C15 ScAl2 was studied in r2SCAN, where its unit-cell parameter a equals 7.555 angstrom. Measurements on it find a = 7.58 Å (powder XRD).
A V_Ga⁰ center (next to 8 Ga and 4 Hf) in ScHfGa6 in P4/mmm (pure-element reservoirs, 32-atom supercell) was studied in MACE-MPA-0 (machine-learned potential), where its ΔEf equals 0.58 eV.
Within PBEsol, ZnReF6 in R-3 is found to have a V/N of 13.3 Å3/atom.
Within r2SCAN, a neutral Pu vacancy in PuTe2 in P4/nmm (24-atom cell, Te-rich) (remark: doubtful: the cell isn't fully relaxed) is found to have a ΔEf of 0.34 eV.
Within BLYP, the (110) surface of WRu2Zn in Fm-3m (6.4 Å thick) is found to have an E_vac − EF of 4.05 eV.
Within PBEsol+DMFT, Ta3VW4 in P4/mmm is found to have a calculated band gap Eg of 0.00 eV.
Within r2SCAN, a V_Co⁰ center in IrCoCu2Al6 in P3m1 (40 atoms/cell) is found to have a N(E) within ~0.4 eV of EF of 0.249 states/eV per atom.
The (100) surface of Li5CuO4 in P-1 (6.6 Å film) was studied in r2SCAN, where its calculated min. direct gap equals 1.589 eV.
Within HSE06, the (11-20) surface of CsRbHCl in R3m (4.5 Å thick) is found to have a CBM depth below vacuum of 0.67 eV.
Within r2SCANh, Fr2NaLiTe2 in P-4m2 (remark: doubtful: it includes the strain energy of another functional's geometry) is found to have an excess enthalpy over a mechanical mixture of P4/nmm FrNaTe and P4/nmm FrLiTe of 15.62 meV/atom.
strontium gallate in I-42d was studied in DD-r2SCANH, where its calculated maximum bandgap in the neighbourhood of the Fermi energy equals 6.126 eV and its calculated HOMO-LUMO energy gap ΔEHL equals 6.126 eV. Measurements on SrGa2O4 (phase not stated) find an optical gap of 4.7 eV (optical absorption).
Within MACE-MPA-0 (machine-learned potential), the (110) surface of CoPdAs6 in C2/m (8.9 Å thick) is found to have a γ_surf of 0.80 J m-2.
A Bi_Si center in tetragonal silicon disulfide in I-42d (1/16 substitution) was studied in mBEEF (remark: doubtful: it includes the strain energy of another functional's geometry), where its substitution energy equals 2.85 eV.
ordered InP0.25As0.5Sb0.25 in I-4 was studied in HSE06, where its calculated maximum bandgap in the neighbourhood of the Fermi energy equals 0.458 eV and its calculated HOMO-LUMO energy gap ΔEHL equals 0.458 eV.
A neutral Cu vacancy in CuCrO4 in C2/c (36-atom cell) was studied in HSE06, where its N(E) within ~0.4 eV of EF equals 0.172 states/eV per atom.
Within SevenNet-l3i5 (machine-learned potential), the (110) surface of MgYPt2 in Fm-3m (7.0 Å thick) is found to have a γ_surf of 0.79 J m-2.
A Si_Al center (site 3 of 5) in Ba2Al7Ge in P-4m2 (1/28 substitution) was studied in r2SCAN, where its unit-cell parameter a equals 4.634 angstrom, its c equals 10.96 angstrom, its average of the 4 shortest interatomic distances from the doping site equals 2.601 angstrom and its lattice volume change on a per-atom basis equals -0.434 %.
Mo substituting for Ti in B2 TiCo in Pm-3m (1 in 16) was studied in PBEsol, where its N(E) within ~0.4 eV of EF equals 1.073 states/eV per atom, its spin polarization near the Fermi level equals 0.74 %, its net spin magnetization integrated over the cell equals 2.331 Bohr magnetons and its largest atomic spin magnetic moment equals 0.234 Bohr magnetons.
Within HSE06, Ca3In2As4 in C2/m is found to have a heat of formation of -0.92 eV atom⁻¹.
Ge3Si5 in P-4m2 was studied in r2SCAN+SOC, where its calculated maximum bandgap in the neighbourhood of the Fermi energy equals 0.655 eV and its calculated HOMO-LUMO energy gap ΔEHL equals 0.655 eV.
Within LDA, Ti substituting for Cd in wurtzite CdSe in P63mc (12.5% Ti) (remark: doubtful: the moment doesn't fit the electron count, so bands are partly filled on this k-mesh) is found to have a net spin magnetization integrated over the cell of 1.825 Bohr magnetons and a largest atomic spin magnetic moment of 1.708 Bohr magnetons.
Within PET-OMAD-S (machine-learned potential), ordered Al0.5Ga0.5P0.5Sb0.5 in Pm is found to have a longitudinal sound velocity vl (polycrystalline) of 4.964 km s⁻¹, a transverse sound velocity vt of the polycrystalline aggregate of 2.758 km s⁻¹ and a Debye temperature derived from elastic moduli of 316.6 K.
The (110) surface of MnFe2Ni3 in Amm2 (6.1 Å thick) was studied in BLYP, where its N(E) within ~0.2 eV of EF equals 1.051 states/eV per atom, its spin polarization near the Fermi level equals -46.13 % and its largest atomic spin magnetic moment equals 3.642 Bohr magnetons.
The (100) surface of ordered Ta0.5Nb0.5Se4 in P422 (17.6 Å thick) was studied in r2SCAN, where its E_vac − EF equals 5.45 eV.